DFT results

compound; space group; system; theory; cell volume per atom [Å³ per atom]; experiment
MoCo; #123; -; PBEsol; 12; -
TaRhCo2; #123; -; PBEsol; 12; -
NiAl5; #167; -; PBEsol; 15; -
Zn4Te3O; #215; -; PBE+D4; 24; -
Hg4S3Se; P3m1; -; PBE; 28; -
In2Ga3As5; #160; -; GFN1-xTB (tight binding); 25; -
hexagonal GeSb2Te4; -; -; rev-vdW-DF2; 31; -
FeCoPtNi; #47; under an applied pressure of 4.5 GPa; EAM (force field); 11; -
Sr2TiSnO6; #123; -; PBE; 13; -
AgSn; #166; -; PBE; 23; -
rutile SnO2; P42/mnm; -; PBEsol; 12; volume = 11.92 Å³/atom (diffraction)
Cu2Se; Pn-3m; -; PBE+U; 24; Cu2Se (F-43m): volume = 16.60 Å³/atom (diffraction)
Ba4TiSnO8; #12; -; WC; 16; -
Co2NiSi6; #71; -; GFN1-xTB (tight binding); 14; -
HfTaCN; #156; -; PET-OMat-S (machine-learned potential); 12; -
MnCoPI; #156; -; PET-OMat-S (machine-learned potential); 18; -
VRuNb2O8; Immm; -; MACE-MPA-0 (machine-learned potential); 12; -
MoCoNiCu; I-4m2; -; PBE; 12; -
Fe2P-type Pt2Ge; #189; uniaxial strain ∥ [1-100]: +0.75%; PET-OMAD-S (machine-learned potential); 15; -
half-Heusler MgNiBi; F-43m; -; CHGNet 0.3.0 (machine-learned potential); 20; -
hexagonal WC; #187; -; PBE; 11; volume = 10.38 Å³/atom (diffraction)
4H-SiC; P63mc; started as P63mc; PET-OMat-S (machine-learned potential); 10; SiC (51-layer polytype, R3m): volume = 10.34 Å³/atom (diffraction)
Ga2Al4SbAs5; #156; -; PET-OMat-S (machine-learned potential); 25; -
Sc5InN6; #123; -; r2SCAN; 12; -
Rb2WCl6; #225; -; MACE-MPA-0 (machine-learned potential); 30; volume = 27.42 Å³/atom (293 K, diffraction)
HfSn3S8; #166; -; MACE-MPA-0 (machine-learned potential); 24; -
spinel CdCr2Se4; Fd-3m; -2% uniaxial strain along [111]; PBE; 23; unstrained CdCr2Se4 (Fd-3m): volume = 22.12 Å³/atom (diffraction)
La2Cu2Mg; P4/mbm; -; r2SCAN; 25; volume = 24.86 Å³/atom (diffraction)
Ge8Si7C; #8; under an applied pressure of 2 GPa; LDA; 19; -
Pb2SSe; #166; (0001)-plane biaxial strain: +1%; PW91; 29; -
CoAl3; #123; -; PET-OMat-S (machine-learned potential); 14; -
Mg2Hg2TeSe3; #160; -; PET-OMat-S (machine-learned potential); 31; -